Simulation summary

Q: What does LDA give for a (110) film of HfZrZn (about 9 Å thick, with Ag for the outermost Zn)?
A: The vacuum work function is 4.30 eV.

Task: estimate the WC result for the fluorite-type nickel disilicide(111) surface (film 18.7 angstroms in thickness).
Answer: vacuum work function 4.56 eV
In experiments on NiSi2 (Fm-3m), the work function is 5.03 eV.

Task: estimate the PBE result for the CdSc3(0001) surface (P63/mmc) (film 13.0 angstroms in thickness).
Answer: vacuum work function 3.67 eV

Q: What does PBE+D3(BJ) give for a sheet of SbVSe4 (P2/m) (1-layer)?
A: The vacuum work function is 5.34 eV.

Q: What does PBEsol give for the (100) surface plane of YNi2B2C (yttrium nickel borocarbide) (I4/mmm) (film 7.0 angstroms in thickness)?
A: The vacuum work function is 4.18 eV.

Q: What does LDA give for a sheet of graphite (carbon) (P63/mmc) (number of layers: 2)?
A: The vacuum work function is 4.73 eV.
Measurements on C (bilayer graphene, P63/mmc) find a work function of 4.69 eV (few layers, 2 layers, 300 K, scanning Kelvin probe microscopy).

Task: estimate the PBE result for the SnPb4Se5(11-20) surface (R-3m) (film 6.4 angstroms in thickness).
Answer: vacuum work function 4.13 eV

Task: estimate the HSEsol result for the B3As2Sb(11-20) surface (P3m1) (film 5.2 angstroms in thickness).
Answer: vacuum work function 5.61 eV

Task: estimate the PBE result for the AlCuNi(100) surface (Imm2) (film 6.9 angstroms in thickness).
Answer: vacuum work function 4.33 eV

Task: estimate the r2SCAN+rVV10 result for the Ge3C(10-10) surface (P63mc) (film 12.5 angstroms in thickness).
Answer: vacuum work function 4.93 eV

Q: What does MS2 give for the (11-20) surface of AgAl (P-6m2) (10.2 Å film)?
A: The vacuum work function is 4.09 eV.

Task: estimate the PBE result for the AuLa(110) surface (Pm-3m) (film 10.5 angstroms in thickness).
Answer: vacuum work function 2.15 eV

Q: What does PBEsol give for the (11-20) surface of WC-type NbN (P-6m2) (7.3 Å film)?
A: The vacuum work function is 4.14 eV.
In experiments on NbN (phase not stated), the work function is 3.92 eV.

Task: estimate the PBEsol result for the (11-20) surface of NiAl7 (P-6m2) (4.2 Å film).
Answer: vacuum work function 4.21 eV

Q: What does PW91 give for the (110) surface of Ti (Fm-3m) (10.0 Å film)?
A: The vacuum work function is 3.36 eV.
Measurements on Ti (P63/mmc) find a work function of 4.33 eV (approximate).

Q: What does PBEsol give for the ordered Zr0.5Ti0.5N(110) surface (P4/mmm) (film 6.7 angstroms in thickness)?
A: The vacuum work function is 2.45 eV.

Q: What does r2SCAN give for the (110) surface of MnFePtNi (P4mm) (9.5 Å film)?
A: The vacuum work function is 4.65 eV.

Q: What does PBE give for the ordered Ta0.25Nb0.75(110) surface (Fm-3m) (film 9.4 angstroms in thickness)?
A: The vacuum work function is 4.58 eV.

Task: estimate the optB88-vdW result for the Al4Co(001) surface (I4/m) (film 3.8 angstroms in thickness).
Answer: vacuum work function 3.76 eV

Q: What does vdW-DF-cx give for a sheet of NbSSe (R3m) (number of layers: 2) (remark: doubtful)?
A: The vacuum work function is 5.96 eV.

Task: estimate the LDA result for the Al2Zn(001) surface (Immm) (film 8.5 angstroms in thickness).
Answer: vacuum work function 3.87 eV

Task: estimate the PBEsol result for the ordered W0.5Mo0.5Si2(010) surface (Cmmm) (film 3.9 angstroms in thickness).
Answer: vacuum work function 4.48 eV

Task: estimate the LDA result for the ReMo2(100) surface (Fmmm) (film 4.7 angstroms in thickness).
Answer: vacuum work function 4.44 eV

Q: What does r2SCAN give for the (110) surface of CoAgAl2 (P4/mmm) (8.1 Å film) (remark: doubtful)?
A: The vacuum work function is 4.72 eV.

Q: What does PBEsol give for the WHfN2(11-20) surface (P-6m2) (film 8.8 angstroms in thickness)?
A: The vacuum work function is 4.26 eV.

Q: What does PBE give for the Sn2RuPdLa(100) surface (I-4m2) (film 6.7 angstroms in thickness)?
A: The vacuum work function is 3.53 eV.

Task: estimate the r2SCAN result for the W7Ti(010) surface (Cmmm) (film 11.2 angstroms in thickness).
Answer: vacuum work function 4.80 eV

Task: estimate the PBEsol result for the (010) surface of HfTaSi (Ima2) (6.3 Å film).
Answer: vacuum work function 3.52 eV

Task: estimate the PBEsol result for the VTa2C3(010) surface (Immm) (film 6.5 angstroms in thickness).
Answer: vacuum work function 3.73 eV

Q: What does HSE06 give for a (11-20) film of ScBC (about 7 Å thick, with Hf for the outermost Sc) (remark: doubtful: this k-mesh is coarse for a metal)?
A: The vacuum work function is 3.99 eV.

Task: estimate the LDA result for a sheet of NbScS2Se2 (C2/m) (number of layers: 2).
Answer: vacuum work function 6.00 eV

Task: estimate the PBEsol result for the (110) surface of CoNi2Cu (Pmm2) (6.0 Å film).
Answer: vacuum work function 5.12 eV